DFT results

Crystal; Symmetry; Theory; Volume [Å³/atom]; lab value
Ba2V2Te2O11; P21/m; DFT-r2SCAN; 16.3; volume = 16.18 Å³/atom (293 K, diffraction)
Mg2NiAu; P4/mmm; DFT-r2SCAN; 15.6; -
C22H16Ag4N14O12; P-1; r2SCAN+rVV10; 9.8; -
In4SnBi; Pmma; DFT-r2SCAN; 28.0; -
WMoNiP3; C2/m; DFT-r2SCAN; 14.0; -
SrY2Se4; Cmcm; r2SCAN+rVV10; 27.6; -
NiTaO4; I41md; r2SCAN+U; 10.7; -
YMn2AsN; Cmcm; DFT-r2SCAN; 15.0; -
C18H16FNO2; P21; r2SCAN+rVV10; 9.4; -
Hg2PaF6; P-31m; DFT-r2SCAN; 17.9; -
Hf3Co2Au3; P-62m; DFT-r2SCAN; 16.9; -
Pb2TcF8; C2/m; DFT-r2SCAN; 16.4; -
YSbTe; Pnma; r2SCAN+rVV10; 28.1; -
Ca3CuAg2; Pnma; DFT-r2SCAN; 26.1; -
NiSnSe; Pca21; DFT-r2SCAN; 18.6; -
Li4Pb3O8; R-3m; DFT-r2SCAN; 12.6; -